Task: estimate the PBE+D3(BJ) result for ordered MoS₀.₇₅Se₀.₇₅Te₀.₅ [Pm, #6] (-3% biaxial strain in the (001) plane, other dimensions held).
Answer: computed smallest direct gap 0.861 eV

Q: What does r2SCAN meta-GGA give for a two-dimensional (2D) nanosheet of PbBi₂Te₄?
A: The computed smallest direct gap is 1.502 eV.

Task: estimate the HSE06@PBE result for ordered In₀.₅GaAl₀.₅O₃ [R3, #146] (-1.5% uniaxial strain along [0001]).
Answer: computed smallest direct gap 4.506 eV

Q: What does HSEsol give for Ga2AlN3 [P3m1] (+1% biaxial strain in the (0001) plane)?
A: The computed smallest direct gap is 3.526 eV.
Experimentally, Ga2AlN3 (alloy, P63mc) has a band gap of 4.09 eV (film, photoluminescence peak).

Q: What does rVV10 give for ScGe₂SbTe₅ [P3m1, #156]?
A: The computed smallest direct gap is 0.462 eV.

Q: What does DFT (PBEsol) give for Sc₄In₃N₇ [C2/m, #12] (-2% uniaxial strain along [010])?
A: The computed smallest direct gap is 1.699 eV.

Task: estimate the DFT (PBEsol) result for ZrSiC₂ [P6₃mc, #186].
Answer: computed smallest direct gap 0.641 eV

Q: What does HSE06@PBE give for BaSrP4O12 [P2/m] (+0.75% shear strain between [100] and [010])?
A: The computed smallest direct gap is 7.116 eV.

Q: What does SCAN give for Pb₃Zr₂O₇ [I4/mmm, #139]?
A: The computed smallest direct gap is 2.353 eV.

Task: estimate the PBE0@PBE result for ordered Cs₀.₇₅Rb₀.₂₅F [Cmmm, #65] (-0.75% uniaxial strain along [100]).
Answer: computed smallest direct gap 8.019 eV

Task: estimate the HSE06 hybrid DFT result for Ga₃PAsSb [Cm, #8].
Answer: computed smallest direct gap 1.289 eV

Q: What does PBEsol0 give for CsPbBr₂Cl [P4/mmm, #123] (-1.6% biaxial strain in the (100) plane)?
A: The computed smallest direct gap is 2.983 eV.
When unstrained CsPbBr2Cl (alloy, Pnma) is measured, the band gap is 2.59 eV.

Q: What does HSE03 give for a two-dimensional (2D) nanosheet of GeSb₂STe₃?
A: The computed smallest direct gap is 0.530 eV.

Task: estimate the DFT (PBEsol) result for ordered Ta₀.₅Nb₀.₅SbO₅ [Pm, #6] (+1.5% biaxial strain in the (100) plane).
Answer: computed smallest direct gap 1.650 eV

Task: estimate the DFT (PBE) result for Mg₂PBr [P6̄m2, #187] (+1.5% shear strain between [1-100] and [11-20]).
Answer: computed smallest direct gap 0.838 eV

Q: What does HSE06@PBE give for ordered Ba₀.₅Ca₀.₅Mg₂P₂ [P2/m, #10] (+1% biaxial strain in the (100) plane)?
A: The computed smallest direct gap is 2.009 eV.

Q: What does DFT (PBE) give for YIn₂N₃ [Immm, #71]?
A: The computed smallest direct gap is 0.522 eV.

Task: estimate the HSE06 hybrid DFT result for CdPbTe₂ [P3m1, #156].
Answer: computed smallest direct gap 2.062 eV

Q: What does HSE06@PBE give for AlAsO₄ [P3₁21, #152] (-0.8% uniaxial strain along [0001])?
A: The computed smallest direct gap is 5.749 eV.

Q: What does GW (G0W0 from PBEsol) give for HfSnO4 [P-4m2] (at 3 GPa)?
A: The computed smallest direct gap is 3.535 eV.

Task: estimate the DFT (PBEsol) result for Al₃AsSb₂ [P3m1, #156].
Answer: computed smallest direct gap 0.386 eV

Q: What does HSE06@PBE give for Ga2Al3Sb5 [Cm] (-4.5% biaxial strain in the (001) plane)?
A: The computed smallest direct gap is 1.378 eV.

Q: What does HSE06@PBE give for a two-dimensional (2D) nanosheet of Sb₂SeTe₂ (+2% biaxial strain in its plane)?
A: The computed smallest direct gap is 1.206 eV.

Q: What does HSE06+D3(BJ) give for Mg₂HfSnO₆ [R3, #146]?
A: The computed smallest direct gap is 5.411 eV.

Q: What does DFT (PBEsol) give for TaSbO₅ [Pm, #6]?
A: The computed smallest direct gap is 1.723 eV.

Task: estimate the DFT (PBE) result for ordered Sc₀.₇₅In₀.₂₅N [Pm3̄m, #221].
Answer: computed smallest direct gap 0.729 eV

Task: estimate the DFT (PBEsol) result for ordered Ge₀.₇₅Si₀.₂₅ [P4̄m2, #115] (-3% biaxial strain in the (100) plane, other dimensions held) (remark: doubtful: the gap is so narrow that the bands may be crossed or inverted).
Answer: computed smallest direct gap 0.161 eV

Task: estimate the PBE+D3(BJ) result for MgCd3S4 [Amm2] (-3% uniaxial strain along [001]).
Answer: computed smallest direct gap 1.441 eV

Task: estimate the PBE+D3(BJ) result for CdI2-type SnSe₂.
Answer: computed smallest direct gap 0.804 eV
Experimentally, SnSe2 (P-3m1) has a smallest direct gap of 1.62 eV (optical measurement).

Q: What does DFT (PBE) give for Mg₃CTe [Pm3̄m, #221] (-1.2% biaxial strain in the (001) plane)?
A: The computed smallest direct gap is 0.636 eV.

Task: estimate the GFN1-xTB (tight binding) result for beta-Si₃N₄ (+1.5% biaxial strain in the (0001) plane).
Answer: computed smallest direct gap 4.843 eV
Experimentally, unstrained Si3N4 (γ, spinel, Fd-3m) has a band gap of 5.05 eV (direct).

Q: What does B3LYP give for CaCdPF [P4/nmm, #129]?
A: The computed smallest direct gap is 2.459 eV.